Computed values

NaN<sub>3</sub> (R-3m), initial space group R-3m by PET-OMat-S (machine-learned potential) → C<sub>44</sub> 2.85 GPa, polycrystalline Poisson's ratio ν (Hill average) 0.352
3R-CuGaO<sub>2</sub> by PBEsol → C<sub>44</sub> 29.83 GPa, polycrystalline Poisson's ratio ν (Hill average) 0.336, polycrystalline longitudinal sound velocity 6.297 km/s, shear sound speed (polycrystalline) 3.129 km/s, Debye temperature derived from elastic moduli 470.9 K
TiWMoAl (F-43m) by PBEsol → C<sub>44</sub> 99.82 GPa, directionally averaged bare plasma frequency 3.678 eV, direction-averaged resistivity scaling figure of merit (ρ<sub>0λ</sub>) 11.77 10⁻¹⁶ Ω m², polycrystalline Poisson's ratio ν (Hill average) 0.398
Be (P6<sub>3</sub>/mmc) by PET-OMAD-S (machine-learned potential) → C<sub>44</sub> 147.9 GPa, polycrystalline Poisson's ratio ν (Hill average) 0.092, polycrystalline longitudinal sound velocity 12.47 km/s, shear sound speed (polycrystalline) 8.359 km/s, Debye temperature derived from elastic moduli 1370 K; vs lab value: C44 = 162.5 GPa (hcp, single crystal), Poisson's ratio = 0.05 (293 K), longitudinal speed of sound = 12.89 km/s (polycrystal, 295 K), transverse speed of sound = 9.03 km/s (polycrystal, up to 1.5 wt% BeO impurity, ultrasonic), Debye temperature = 1440 K (compiled low-temperature limit)
zircon-type LuPO<sub>4</sub> (I4<sub>1</sub>/amd), under 12 GPa by PET-OMAD-S (machine-learned potential) → C<sub>44</sub> 69.23 GPa, polycrystalline Poisson's ratio ν (Hill average) 0.320, polycrystalline longitudinal sound velocity 7.110 km/s, shear sound speed (polycrystalline) 3.662 km/s, Debye temperature derived from elastic moduli 552.5 K; vs lab value: LuPO4 (I41/amd) at ambient pressure: C44 = 84.6 GPa (Brillouin scattering), Poisson's ratio = 0.31 (Hill average of elastic constants measured by Brillouin scattering), longitudinal speed of sound = 6.4 km/s (as a Hill average, from the elastic constants), transverse speed of sound = 3.35 km/s (as a Hill average, from the elastic constants), Debye temperature = 495.1 K (single crystal, from elastic constants)
PdIn (Pm-3m) by PBEsol → C<sub>44</sub> 56.18 GPa, polycrystalline Poisson's ratio ν (Hill average) 0.386, polycrystalline longitudinal sound velocity 4.106 km/s, shear sound speed (polycrystalline) 1.768 km/s, Debye temperature derived from elastic moduli 230.6 K
half-Heusler TiPdGe by LDA → C<sub>44</sub> 81.15 GPa, polycrystalline Poisson's ratio ν (Hill average) 0.340, polycrystalline longitudinal sound velocity 5.607 km/s, shear sound speed (polycrystalline) 2.762 km/s, Debye temperature derived from elastic moduli 362.4 K
Ga<sub>2</sub>AlAs<sub>2</sub>Sb (I-4m2) by MACE-MPA-0 (machine-learned potential) → C<sub>44</sub> 42.50 GPa, polycrystalline Poisson's ratio ν (Hill average) 0.287, theoretical Vickers hardness (H<sub>v</sub>, empirical model) 4.397 GPa, polycrystalline longitudinal sound velocity 4.523 km/s, shear sound speed (polycrystalline) 2.472 km/s, Debye temperature derived from elastic moduli 279.1 K
hexagonal TaB<sub>2</sub> by PET-OMAD-S (machine-learned potential) → C<sub>44</sub> 222.2 GPa, polycrystalline Poisson's ratio ν (Hill average) 0.223, polycrystalline longitudinal sound velocity 6.415 km/s, shear sound speed (polycrystalline) 3.829 km/s, Debye temperature derived from elastic moduli 605.9 K; vs lab value: Debye temperature = 545 K
TiTc (Pm-3m) by PBEsol → C<sub>44</sub> 66.17 GPa, polycrystalline Poisson's ratio ν (Hill average) 0.332, polycrystalline longitudinal sound velocity 6.305 km/s, shear sound speed (polycrystalline) 3.165 km/s, Debye temperature derived from elastic moduli 434.3 K
ScCuSn (F-43m) by PBEsol → C<sub>44</sub> 59.40 GPa, polycrystalline Poisson's ratio ν (Hill average) 0.246, polycrystalline longitudinal sound velocity 5.155 km/s, shear sound speed (polycrystalline) 2.992 km/s, Debye temperature derived from elastic moduli 368.0 K
AlBPSb (P3m1) by MACE-MPA-0 (machine-learned potential) → C<sub>44</sub> 30.71 GPa, polycrystalline Poisson's ratio ν (Hill average) 0.295, theoretical Vickers hardness (H<sub>v</sub>, empirical model) 6.196 GPa, polycrystalline longitudinal sound velocity 6.002 km/s, shear sound speed (polycrystalline) 3.237 km/s, Debye temperature derived from elastic moduli 395.0 K
AlBNP (R3m) by PET-OMAD-S (machine-learned potential) → C<sub>44</sub> 69.84 GPa, polycrystalline Poisson's ratio ν (Hill average) 0.247, polycrystalline longitudinal sound velocity 9.998 km/s, shear sound speed (polycrystalline) 5.797 km/s, Debye temperature derived from elastic moduli 850.9 K
purple plague (AuAl2) (Fm-3m) by PBEsol → C<sub>44</sub> 52.87 GPa, polycrystalline Poisson's ratio ν (Hill average) 0.339, polycrystalline longitudinal sound velocity 4.703 km/s, shear sound speed (polycrystalline) 2.318 km/s, Debye temperature derived from elastic moduli 295.7 K; vs lab value: Debye temperature = 297 K (CaF2 type, calorimetric, from 1.4-4.2 K heat capacity, low-temperature calorimetry)
LaLiSi (P63/mmc) by PBEsol → C<sub>44</sub> 47.56 GPa, directionally averaged bare plasma frequency 1.816 eV, in-plane Drude plasma frequency 1.986 eV, ħω_p,c 1.417 eV, direction-averaged resistivity scaling figure of merit (ρ<sub>0λ</sub>) 63.08 10⁻¹⁶ Ω m², ρλ perpendicular to the c-axis 59.36 10⁻¹⁶ Ω m²
TaWMoP3 (P3m1) by SevenNet-0 (machine-learned potential) → C<sub>44</sub> 101.5 GPa, polycrystalline Poisson's ratio ν (Hill average) 0.370, polycrystalline longitudinal sound velocity 5.468 km/s, shear sound speed (polycrystalline) 2.483 km/s, Debye temperature derived from elastic moduli 337.8 K
Hf<sub>3</sub>ZrN<sub>4</sub> (P-6m2) by SevenNet-0 (machine-learned potential) → C<sub>44</sub> 102.2 GPa, polycrystalline Poisson's ratio ν (Hill average) 0.322, polycrystalline longitudinal sound velocity 5.853 km/s, shear sound speed (polycrystalline) 2.998 km/s, Debye temperature derived from elastic moduli 438.7 K
Heusler TiCu<sub>2</sub>Al by LDA → C<sub>44</sub> 113.8 GPa, polycrystalline Poisson's ratio ν (Hill average) 0.317, polycrystalline longitudinal sound velocity 6.203 km/s, shear sound speed (polycrystalline) 3.212 km/s, Debye temperature derived from elastic moduli 457.3 K
hcp Mg (P63/mmc), at 0.5 GPa by PET-OMAD-S (machine-learned potential) → C<sub>44</sub> 19.04 GPa, polycrystalline Poisson's ratio ν (Hill average) 0.269, polycrystalline longitudinal sound velocity 5.955 km/s, shear sound speed (polycrystalline) 3.347 km/s, Debye temperature derived from elastic moduli 395.1 K; vs lab value: Mg (A3, P63/mmc) at ambient pressure: Poisson's ratio = 0.291 (298 K); Mg (P63/mmc) at ambient pressure: C44 = 16.32 GPa (single crystal, 300 K), longitudinal speed of sound = 5770 m/s (mean value), transverse speed of sound = 3050 m/s, or 3.05 km/s (298 K, annealed), Debye temperature = 330 K (average value)
ε-TiH<sub>2</sub> (I4/mmm) by PET-OMAD-S (machine-learned potential) → C<sub>44</sub> 25.20 GPa, polycrystalline Poisson's ratio ν (Hill average) 0.438, polycrystalline longitudinal sound velocity 6.404 km/s, shear sound speed (polycrystalline) 2.130 km/s, Debye temperature derived from elastic moduli 378.0 K
MoCo<sub>2</sub>Al (P4/mmm) by SevenNet-0 (machine-learned potential) → C<sub>44</sub> 39.43 GPa, polycrystalline Poisson's ratio ν (Hill average) 0.368, polycrystalline longitudinal sound velocity 4.865 km/s, shear sound speed (polycrystalline) 2.222 km/s, Debye temperature derived from elastic moduli 323.1 K
ScGaAl2N4 (P-42m) by MACE-MPA-0 (machine-learned potential) → C<sub>44</sub> 119.0 GPa, polycrystalline Poisson's ratio ν (Hill average) 0.291, polycrystalline longitudinal sound velocity 8.530 km/s, shear sound speed (polycrystalline) 4.630 km/s, Debye temperature derived from elastic moduli 674.8 K
RbO<sub>2</sub> (I4/mmm), with the lattice vectors of BaO<sub>2</sub> by LDA → C<sub>44</sub> -8.12 GPa
wurtzite BP, under 8 GPa by PET-OMAD-S (machine-learned potential) → C<sub>44</sub> 118.7 GPa, polycrystalline Poisson's ratio ν (Hill average) 0.208, polycrystalline longitudinal sound velocity 10.98 km/s, shear sound speed (polycrystalline) 6.672 km/s, Debye temperature derived from elastic moduli 985.3 K; vs lab value: BP (F-43m) at ambient pressure: Poisson's ratio = 0.19, Debye temperature = 982 K
BiScAl2N4 (R-3m) by PET-OMAD-S (machine-learned potential) → C<sub>44</sub> 114.6 GPa, polycrystalline Poisson's ratio ν (Hill average) 0.258, polycrystalline longitudinal sound velocity 7.202 km/s, shear sound speed (polycrystalline) 4.115 km/s, Debye temperature derived from elastic moduli 614.0 K
TaWVRu (F-43m) by r2SCAN → C<sub>44</sub> 85.42 GPa, directionally averaged bare plasma frequency 3.239 eV, direction-averaged resistivity scaling figure of merit (ρ<sub>0λ</sub>) 23.75 10⁻¹⁶ Ω m², polycrystalline Poisson's ratio ν (Hill average) 0.320, polycrystalline longitudinal sound velocity 5.398 km/s, shear sound speed (polycrystalline) 2.775 km/s
RhCuAl<sub>4</sub> (I422) by SevenNet-l3i5 (machine-learned potential) → C<sub>44</sub> 26.62 GPa, polycrystalline Poisson's ratio ν (Hill average) 0.415, polycrystalline longitudinal sound velocity 5.450 km/s, shear sound speed (polycrystalline) 2.078 km/s, Debye temperature derived from elastic moduli 283.4 K
Ge5Sn (I-4m2) by PBEsol → C<sub>44</sub> 47.77 GPa, polycrystalline Poisson's ratio ν (Hill average) 0.239, theoretical Vickers hardness (H<sub>v</sub>, empirical model) 5.842 GPa, polycrystalline longitudinal sound velocity 4.570 km/s, shear sound speed (polycrystalline) 2.677 km/s, Debye temperature derived from elastic moduli 303.4 K
TaWRuC (P-6m2) by PET-MAD-S 1.6 (machine-learned potential) → C<sub>44</sub> 85.08 GPa, polycrystalline Poisson's ratio ν (Hill average) 0.313, polycrystalline longitudinal sound velocity 5.413 km/s, shear sound speed (polycrystalline) 2.827 km/s, Debye temperature derived from elastic moduli 398.1 K
MoW<sub>2</sub> (I4/mmm), with the lattice vectors of NbW<sub>2</sub> by PET-OMAD-S (machine-learned potential) → C<sub>44</sub> 93.20 GPa, polycrystalline Poisson's ratio ν (Hill average) 0.321, polycrystalline longitudinal sound velocity 4.860 km/s, shear sound speed (polycrystalline) 2.495 km/s, Debye temperature derived from elastic moduli 328.2 K
rosiaite-type PbSb<sub>2</sub>O<sub>6</sub> by PET-OMAD-S (machine-learned potential) → C<sub>44</sub> 36.63 GPa, polycrystalline Poisson's ratio ν (Hill average) 0.308, polycrystalline longitudinal sound velocity 4.738 km/s, shear sound speed (polycrystalline) 2.494 km/s, Debye temperature derived from elastic moduli 338.6 K
MoRu<sub>2</sub>Al (Fm-3m) by PBEsol → C<sub>44</sub> 118.8 GPa, directionally averaged bare plasma frequency 3.780 eV, direction-averaged resistivity scaling figure of merit (ρ<sub>0λ</sub>) 10.61 10⁻¹⁶ Ω m², polycrystalline Poisson's ratio ν (Hill average) 0.338, polycrystalline longitudinal sound velocity 6.358 km/s, shear sound speed (polycrystalline) 3.144 km/s